Q: What does r2SCAN meta-GGA give for Bi substituting for Ta in theta-TaN (P-6m2) (1 in 18)?
A: The substitution energy is 7.3 eV.

Q: What does MACE-MPA-0+D3(BJ) (machine-learned potential) give for the Se_As defect in Ga2AlP2As (P3m1, #156) (sublattice concentration 1/4)?
A: The substitution energy is -0.3 eV.

Q: What does r²SCAN+rVV10 give for the Y_Ba defect (site 2 of 2) in Ba3P4 (Cc, #9) (sublattice concentration 1/12)?
A: The theoretical widest gap near the Fermi level is 0.631 eV and the theoretical gap between filled and empty levels is 0.000 eV.

Task: estimate the PBE+D3(BJ) result for a two-dimensional (2D) nanosheet of In2SeS (Cm, #8) (2L) (remark: doubtful).
Answer: electron affinity 4.7 eV

Measurements on PbSe (Fm-3m) find a volume of 28.71 Å³/atom (diffraction).
Task: estimate the r2SCAN meta-GGA result for rock-salt lead monoselenide.
Answer: volume 29 Å³ per atom

Task: estimate the PET-OMat-S (machine-learned potential) result for RuCo2NiSi8 (P2/m).
Answer: energy of formation -0.4 eV per atom

Task: estimate the DFT (PBE) result for the (1 0 0) facet of Mg3NP (Pnma, #62) (slab thickness = 11.8 Å).
Answer: surface energy 1.0 J/m²

Q: What does DFT (PBEsol) give for a two-dimensional (2D) nanosheet of WMo2S6 (Cm, #8) (2L) (remark: doubtful)?
A: The electron affinity is 4.1 eV.

When ScN (Fm-3m) is measured, the Debye temperature is 721 K.
Task: estimate the PET-MAD-S 1.6 (machine-learned potential) result for rock-salt scandium(III) nitride (Fm-3m, #225).
Answer: longitudinal speed of sound in a polycrystal 9.934 km/s, transverse speed of sound in a polycrystal 6.263 km/s and elastic Debye temperature 916.4 K

Task: estimate the DFT (PBEsol) result for Cu substituting for Zn (site 2 of 3) in 6H-ZnS (P63mc) (1 in 18).
Answer: lattice constant a 3.776 Å, lattice constant c 18.58 Å, mean distance from the doped site to its 4 nearest neighbours 2.268 Å and change in volume per atom -0.775 %

Task: estimate the PET-OMat-S (machine-learned potential) result for Ta2CrWN4 (Pm, #6).
Answer: volume 10 Å³ per atom

Q: What does r2SCAN meta-GGA give for the (11-20) facet of PbSnSSe (P3m1, #156) (slab thickness = 8.2 Å) (remark: doubtful: it includes the strain energy of another functional's geometry)?
A: The surface energy is 0.2 J/m².

When TiPt3 (Pm-3m) is measured, a = 3.898 Å (L1_2, 298 K).
Task: estimate the DFT (PBEsol) result for L12 TiPt3.
Answer: lattice constant a 3.898 Å

Task: estimate the DFT (PBE) result for the (11-20) facet of FeCoNi (P3m1, #156) (slab thickness = 10.0 Å).
Answer: net moment 1.7 μB per atom

Task: estimate the RPBE result for monoclinic disilver telluride (remark: doubtful).
Answer: density of states within about 0.4 eV of the Fermi level 0.058 states/eV per atom

Q: What does HSE06@PBE give for SnSi5C6 (C2)?
A: The theoretical widest gap near the Fermi level is 2.264 eV and the theoretical gap between filled and empty levels is 2.264 eV.

Task: estimate the DFT (PBEsol) result for the Co_Fe defect in alpha-elemental iron (sublattice concentration 1/32).
Answer: density of states within about 0.4 eV of the Fermi level 0.918 states/eV per atom, spin polarisation near the Fermi level 32.03 %, net spin moment of the cell 68.1 μB and largest spin moment on one atom 2.232 μB

Task: estimate the rSCAN result for a two-dimensional (2D) nanosheet of MoWTe4.
Answer: density of states within about 0.4 eV of the Fermi level 0.203 states/eV per atom

When Sn (I4/mmm) is measured, the volume is 29.51 Å³/atom (diffraction).
Q: What does PET-MAD-S 1.6 (machine-learned potential) give for body-centered tetragonal elemental tin (I4/mmm, #139) (remark: doubtful: it relaxed to a cell whose proportions differ from the given one's by over 8%)?
A: The volume is 27 Å³ per atom.

Task: estimate the DFT (PBE) result for titanium orthosilicate (TiSiO4) (Cmmm, #65).
Answer: lattice constant a 6.307 Å, lattice constant b 6.371 Å and lattice constant c 2.812 Å

Q: What does PET-MAD-S 1.6 (machine-learned potential) give for the Zr_Y defect in YGe3 (C2/c, #15) (sublattice concentration 1/8)?
A: The substitution energy is 0.5 eV.

Q: What does DFT (PBEsol) give for the V_Zn⁰ defect in MgZnO2 (C2/m, #12) (48-atom supercell) (remark: doubtful: the moment doesn't fit the electron count, so bands are partly filled on this k-mesh)?
A: The net spin moment of the cell is 0.864 μB and the largest spin moment on one atom is 0.080 μB.

Task: estimate the revPBE+D3(BJ) result for Ga2SeS (R3m) (remark: doubtful: it includes the strain energy of another functional's geometry).
Answer: energy of formation -0.6 eV per atom

Task: estimate the DFT (PBEsol) result for GeSiN2O (P21, #4).
Answer: static permittivity 7